Computed values

Q: What does PBEsol give for CsInCl2 (C2/c)?
A: The CBM effective mass is 0.70 m0.

Task: estimate the HSE06 result for Sc2CuAgSn2S6 (No. 8) (ε_[100] = +1%, uniaxial).
Answer: calculated smallest direct gap 2.158 eV

Q: What does vdW-DF3-opt1 give for Rb2Ca2PAs (No. 99)?
A: The heat of formation is -0.90 eV per atom.

Q: What does HSE06 give for HfSnS3Te (No. 156) (remark: doubtful: it includes the strain energy of another functional's geometry)?
A: The heat of formation is -0.94 eV per atom.

When WS2 (R3m) is measured, the volume is 17.74 Å³/atom (diffraction).
Task: estimate the GFN1-xTB (tight binding) result for 3R-WS2 (R3m) (remark: doubtful: it relaxed to a cell whose proportions differ from the given one's by over 8%).
Answer: volume 16.9 Å³ per atom

Task: estimate the rVV10 result for Ta2Se (No. 129) (+3% (001) biaxial strain, out-of-plane dimension fixed) (remark: without LO-TO splitting).
Answer: ω_max(Γ) 205 cm⁻¹

Q: What does MACE-MPA-0 (machine-learned potential) give for PbTe (No. 194) (-1.2% equibiaxial strain in (11-20))?
A: The strain-induced change in total energy is 1.956 meV/atom and the mean biaxial stress (tension positive) is -0.727 GPa.

Q: What does AM05 give for Sr2LaBiO6 (No. 148) (remark: without LO-TO splitting)?
A: The ω_max(Γ) is 597 cm⁻¹.

Task: estimate the M11 result for Pb3SiO6 (No. 148).
Answer: calculated smallest direct gap 6.989 eV

Q: What does HSE06+D3(BJ) give for BaMnAs (No. 129) (remark: doubtful: it relaxed to a cell whose proportions differ from the given one's by over 8%)?
A: The frequency of the lowest Γ-point optical mode (negative values denote imaginary frequencies) is 62.39 cm⁻¹.

Task: estimate the r2SCAN+D3(BJ) result for BiAsO4 (No. 60) (remark: without LO-TO splitting).
Answer: ω_max(Γ) 824 cm⁻¹

Task: estimate the r2SCAN+D3(BJ)-ATM result for In4O4I3Br (No. 8).
Answer: harmonic average of the effective mass of holes over crystal directions 0.669 m0